At the DFT-r2SCAN level, Sr3TeS2 (P-3m1) shows a formation energy of -2.29 eV atom⁻¹. At the DFT-r2SCAN level, TaNiBe2B2 (Cmmm) shows a formation energy of -0.33 eV atom⁻¹. At the HSEsol level, Tl2BaCu2Se5 (P2221) shows a V/N of 25.8 Å^3/atom. At the PBE+U level, KVF6 (R-3m) shows a calculated band-gap energy of 3.07 eV. According to DD-r2SCANH with spin-orbit coupling, MgAl2Se4 (R-3m) has a lowest direct band-to-band transition energy minus band gap in DD-r2SCANH of 0.00 eV. According to a study of an altermagnet's splitting in HSE06 (with r2SCAN+U's k-mesh correction), CoAs2O4 (P42/mbc) (remark: from a coarse k-mesh) has a mean AM spin splitting at the HSE06 level of 0.028 eV. According to DFT-r2SCAN, NaCu3O4 (Pm-3n) has a density ρ of 5.84 g/cm³, an energy relative to competing phases of 32 meV/atom, an E_coh of 3.94 eV atom⁻¹ and a density of states at the Fermi energy of 0.29 per eV per atom. At the DFT-PBE level, YOs2IrB2 (Cmmm) shows a density ρ of 14.01 g/cm³, an energy relative to competing phases of 53 meV/atom, an E_coh of 7.26 eV atom⁻¹ and a density of states at the Fermi energy of 0.61 per eV per atom. According to DFT-PBE, TiCuSi (Pnma) has a bulk modulus of 150 GPa. At the a learned potential, on a structure that the potential relaxed and DFT didn't level, MgB2N2 (R-3m) shows a MLIP-relaxed volume (no DFT relaxation) of 7.17 Å^3/atom, an energy of formation ΔEf from a machine-learned interatomic potential at the geometry optimized with that potential rather than DFT of -0.701 eV atom⁻¹ and a MLIP energy above competing phases (MLIP-relaxed structure, no DFT relaxation) of 364 meV/atom. At the DFT-PBE level, LaNbO4 (I41/amd) shows a V/N of 16.8 Å^3/atom. In the lab, LaNbO4 (C2/c) shows a volume of 13.85 Å³/atom (diffraction). At the r2SCAN+rVV10 level, La8(CN2)11I2 (C2/m) shows a shear modulus G of 23 GPa and an elastic modulus of 58 GPa. According to PBE0, cubic KCaF3 has a formation energy of -3.56 eV atom⁻¹. According to DFT-r2SCAN, MnO(OH) (Pc) has a largest site-resolved magnetic moment of 3.23 μ_B, a μ_0M_s of 0.00 T and an E(lowest non-FM order) − E(FM) of -15 meV per magnetic atom. According to DFT-r2SCAN, Zr5CuSb3 (P63/mcm) has an energy liberated on incorporation of H2 of 0.85 eV per molecule and a H2 uptake by weight in the first reaction step of 0.46 %. At the r2SCAN+rVV10 level, HfGe (Fm-3m) shows a V/N of 19.7 Å^3/atom.